{"compound": "Au2SnBi", "system": "(001)-oriented slab, thickness ≈ 8 Å, indexed as {10-10} in the underlying hexagonal cell", "method": "r2SCAN meta-GGA", "mean density of states in a window of roughly ±0.2 eV centred on EF [states/eV per atom]": 0.363}
{"compound": "ScAgTe2", "space_group": "No. 10", "method": "PET-MAD-S 1.6+D3(BJ) (machine-learned potential)", "atomic volume [Å³ per atom]": 28.4}
{"compound": "epsilon-indium monoselenide", "system": "copper dopant on a selenium site (Cu_Se) (site 1 of 2), 1 of 16 replaced", "method": "EV93", "remark": "doubtful: the moment doesn't fit the electron count, so bands are partly filled on this k-mesh", "calculated maximum bandgap in the neighbourhood of the Fermi energy [eV]": 0.556, "calculated ε(lowest unoccupied) − ε(highest occupied) [eV]": 0.000, "measured": "undoped InSe (P-6m2): band gap 1.31 eV (4 K, near-band-edge photoluminescence peak)"}
{"compound": "GaAl3N3P", "space_group": "No. 6", "system": "cadmium dopant on a gallium site (Cd_Ga), 1 of 4 replaced", "method": "r2SCAN meta-GGA", "lattice parameter a [Å]": 5.455, "b [Å]": 3.249, "lattice parameter c [Å]": 5.807, "mean distance between the dopant and its 4 nearest neighbours [Å]": 2.267, "change in average atomic volume [%]": 1.472}
{"compound": "Ge4SSe2Te", "space_group": "No. 6", "system": "free-standing 2D crystal, 1L", "method": "GW (G0W0@r2SCAN)", "calculated direct band gap [eV]": 2.378}
{"compound": "LaYb3S6", "space_group": "P21/m", "system": "As substituting for S (site 1 of 6), 1 in 24", "method": "r2SCAN meta-GGA", "remark": "doubtful", "mean density of states in a window of roughly ±0.4 eV centred on EF [states/eV per atom]": 3.997}
{"compound": "Sr2Au4Ge3Sb", "space_group": "No. 21", "system": "lanthanum dopant on a strontium site (La_Sr), 1 of 6 replaced", "method": "SOGGA", "remark": "doubtful: it includes the strain energy of another functional's geometry", "ΔE_sub [eV]": -0.58}
{"compound": "LaRuSbO6(11-20) surface", "space_group": "No. 149", "system": "film thickness 10.5 Å", "method": "r2SCAN meta-GGA", "magnetization M [μ_B/atom]": 0.11}
{"compound": "Cd2ZnS3", "space_group": "Pmn21", "system": "(010) surface, 12.1 Å film", "method": "r2SCAN meta-GGA", "valence band maximum below the vacuum level [eV]": 6.16}
{"compound": "KRhTe2", "space_group": "P-3m1", "method": "HSE03+SOC", "calculated direct band gap [eV]": 1.180, "mh* (harmonic average over directions) [m_e]": 0.385}
{"compound": "Mg3MnO4", "space_group": "I4/mmm", "method": "rigid-ion Morse (force field)", "remark": "not the ground state", "G_VRH [GPa]": 94.29, "Young's modulus E in the Hill approximation [GPa]": 235.7, "elastic stiffness coefficient c11 [GPa]": 277.0, "elastic stiffness coefficient c12 [GPa]": 95.47, "elastic stiffness coefficient c13 [GPa]": 96.72, "elastic stiffness coefficient c33 [GPa]": 282.9}
{"compound": "Li2NiO3(010) surface", "space_group": "No. 12", "system": "film thickness 12.6 Å", "method": "EV93", "workfunction [eV]": 4.94}
{"compound": "CdHg2S3", "space_group": "No. 119", "system": "neutral sulfur-site vacancy (V_S) (next to 2 Cd and 2 Hg), supercell size: 30 atoms", "method": "r2SCAN meta-GGA", "average outward movement of the atoms coordinating the defect site [Å]": -0.190, "largest displacement of a host atom [Å]": 0.832}
{"compound": "Nb2W2S5Se3", "space_group": "No. 8", "system": "neutral sulfur-site vacancy (V_S) (site 5 of 5), supercell size: 24 atoms", "method": "r2SCAN meta-GGA", "mean density of states in a window of roughly ±0.4 eV centred on EF [states/eV per atom]": 0.210}
{"compound": "GeSbSe", "space_group": "C2/m", "system": "sheet, 2 layers", "method": "vdW-DF3-opt1", "valence band maximum below the vacuum level [eV]": 4.67}
{"compound": "PdSe6Br2", "space_group": "No. 2", "method": "r2SCAN+D3(BJ)", "lattice parameter a [Å]": 4.398, "b [Å]": 7.591, "lattice parameter c [Å]": 8.018, "measured": "a = 4.395, b = 7.605, c = 7.992 Å (X-ray diffraction, on the paper's own axes)"}
{"compound": "cubic rubidium hexafluorotitanate", "system": "sulfur dopant on a fluorine site (S_F), 1 of 24 replaced", "method": "HSE06 hybrid DFT", "remark": "doubtful", "calculated maximum bandgap in the neighbourhood of the Fermi energy [eV]": 2.351}
{"compound": "Ba4SrMg3Si4", "space_group": "No. 6", "method": "GGA-PBEsol", "remark": "doubtful: the gap is so narrow that the bands may be crossed or inverted", "calculated energy band gap [eV]": 0.08}
{"compound": "Pt2InS3", "space_group": "No. 164", "method": "r2SCAN meta-GGA", "mean density of states in a window of roughly ±0.4 eV centred on EF [states/eV per atom]": 0.292}
{"compound": "Zr2TiNb3N6", "space_group": "No. 156", "system": "neutral titanium antisite on the niobium site (Ti_Nb) (site 2 of 3), 48-atom supercell, referenced to the pure elements", "method": "optB88-vdW", "remark": "doubtful: it includes the strain energy of another functional's geometry", "E_f [eV]": -0.98}
{"compound": "SrCuMnTe3", "space_group": "P21/m", "system": "neutral Mn-on-Cu antisite, 24-atom cell", "method": "GGA-PBEsol", "average outward movement of the atoms coordinating the defect site [Å]": 0.024, "largest displacement of a host atom [Å]": 0.089}
{"compound": "Sc2SbO2", "space_group": "No. 139", "system": "bismuth dopant on an antimony site (Bi_Sb), 1 of 5 replaced", "method": "r2SCAN meta-GGA", "ΔE_sub [eV]": 0.16}
{"compound": "PtAgCuAl9", "space_group": "P4mm", "system": "neutral Pt-on-Cu antisite, 48-atom cell, from the pure elements", "method": "r2SCAN meta-GGA", "E_f [eV]": -1.86}
{"compound": "Sr2RuPt3Ge4", "space_group": "No. 115", "system": "neutral strontium antisite on the platinum site (Sr_Pt) (5-fold site), 30-atom supercell, referenced to the pure elements", "method": "MACE-MPA-0 (machine-learned potential)", "E_f [eV]": 3.42}